Compound & Space group & Theory & Volume [Å³/atom] & experiment \\
\hline
hexagonal praseodymium cadmium phosphide PrCd$_{3}$P$_{3}$ & P6$_{3}$/mmc & r2SCAN & 24.1 & volume 23.51 Å³/atom (diffraction) \\